1. Cu₂O(SO₄) (C2/m, no. 12): AM05 spin moment per Cu atom 0.45 μ_B [experiment: ordered moment = 0.86 μB (monoclinic dolerophanite, for Cu, 1.5 K, neutron powder diffraction)]
2. Cs₂CuCl₄ (Pnma, no. 62): r2SCAN+rVV10 spin moment per Cu atom 0.58 μ_B
3. Ba₂YCu₄O₈ (Cmmm, no. 65): optB86b-vdW spin moment per Cu atom 0.00 μ_B
4. CuSiO₃·H₂O (R3̄, no. 148): PBE+D3 spin moment per Cu atom 0.59 μ_B
5. BaDy2CuO5 (Pnma): r2SCAN+rVV10 (remark: 4f moments left out) spin moment per Cu atom 0.63 μ_B
6. tolbachite (CuCl₂): BEEF-vdW spin moment per Cu atom 0.48 μ_B [experiment: ordered moment = 0.5 μB (for Cu, at 2 K, by neutron diffraction, on a powder)]
7. triclinic CuWO₄: PBE+D3 spin moment per Cu atom 0.57 μ_B [experiment: ordered moment = 0.67 μB (for Cu)]
8. CuSO₄·5H₂O (P1̄, no. 2): MS2 spin moment per Cu atom 0.77 μ_B
9. Cu4O3 (I41/amd): PBE+D3 spin moment per Cu atom 0.42 μ_B [experiment: ordered moment = 0.46 μB (single crystal, for Cu, single-crystal neutron diffraction)]
10. monoclinic CuF₂ (P2₁/c, no. 14): r²SCAN spin moment per Cu atom 0.74 μ_B [experiment: ordered moment = 0.75 μB (monoclinic distorted rutile, for Cu, neutron powder diffraction)]
11. brown phase BaNd₂CuO₅: revPBE (remark: 4f moments left out) spin moment per Cu atom 0.55 μ_B
12. T′-Nd₂CuO₄ (I4/mmm, no. 139): vdW-DF3-opt2 (remark: 4f moments left out) spin moment per Cu atom 0.05 μ_B [experiment: ordered moment = 0.4 μB (single crystal, for Cu, 78 K, neutron diffraction)]
13. Tl₂Ba₂CaCu₂O₈ (I4/mmm, no. 139): BLYP spin moment per Cu atom 0.00 μ_B
14. Ba2CuTeO6 (C2/m): r2SCAN+U spin moment per Cu atom 0.69 μ_B
15. BaSm2CuO5 (Pnma): r2SCAN+U (remark: 4f moments left out) spin moment per Cu atom 0.65 μ_B
16. distorted inverse spinel LiCuVO₄: GGA-PBE spin moment per Cu atom 0.57 μ_B [experiment: ordered moment = 0.31 μB (orthorhombically distorted inverse spinel, single crystal, for Cu, elastic neutron diffraction)]
17. CuCd(SeO₃)₂ (P2₁/c, no. 14): B3LYP spin moment per Cu atom 0.72 μ_B
18. orthorhombic CuGeO3 (Pmma): GGA-PBE spin moment per Cu atom 0.56 μ_B
19. Ca₂CuO₃ (Immm, no. 71): r2SCAN+U spin moment per Cu atom 0.55 μ_B [experiment: ordered moment = 0.09 μB (quasi one-dimensional corner-sharing Cu-O chain structure, single crystal, for Cu, zero-field muon spin relaxation)]
20. Ho-211 (BaHo₂CuO₅): r2SCAN0 (remark: 4f moments left out) spin moment per Cu atom 0.75 μ_B
21. YBCO (Ba2YCu3O7): GGA-PBE spin moment per Cu atom 0.00 μ_B
22. Rb₂CuCl₄ (Cmce, no. 64): BEEF-vdW spin moment per Cu atom 0.51 μ_B
23. Cu3CdTi4O12 (Im-3): B3LYP spin moment per Cu atom 0.70 μ_B
24. Sr2CuO2Br2 (I4/mmm): GGA-PBE spin moment per Cu atom 0.00 μ_B
25. Sr₂CuO₂Cl₂ (I4/mmm, no. 139): r2SCAN+D3 spin moment per Cu atom 0.50 μ_B [experiment: ordered moment = 0.34 μB (K2NiF4 type, single crystal, for Cu, 10 K, neutron diffraction)]
26. monoclinic CuO (C2/c, no. 15): r2SCANh (remark: it relaxed far from the starting structure) spin moment per Cu atom 0.67 μ_B [experiment: ordered moment = 0.6 μB (for Cu, approximate)]
27. BaY2CuO5 (Pnma): r2SCAN0 spin moment per Cu atom 0.75 μ_B [experiment: ordered moment = 0.55 μB (orthorhombic Pnma, for Cu, neutron diffraction)]
28. Ba₂Cu₃O₄Cl₂ (I4/mmm, no. 139): AM05 spin moment per Cu atom 0.23 μ_B [experiment: ordered moment = 0.61 μB (for Cu, 5 K, neutron powder diffraction)]
29. haydeeite (Cu₃Mg(OH)₆Cl₂): PBE+D3 spin moment per Cu atom 0.62 μ_B
30. perovskite KCuF₃ (I4/mcm, no. 140): rVV10 spin moment per Cu atom 0.61 μ_B [experiment: ordered moment = 0.54 μB (tetragonal polytype, I4/mcm, for Cu)]
31. BiCu₃O₂(SeO₃)₂Cl (Pmmn, no. 59): PBE0 spin moment per Cu atom 0.76 μ_B
32. CuB2O4 (I-42d): r2SCAN+rVV10 spin moment per Cu atom 0.70 μ_B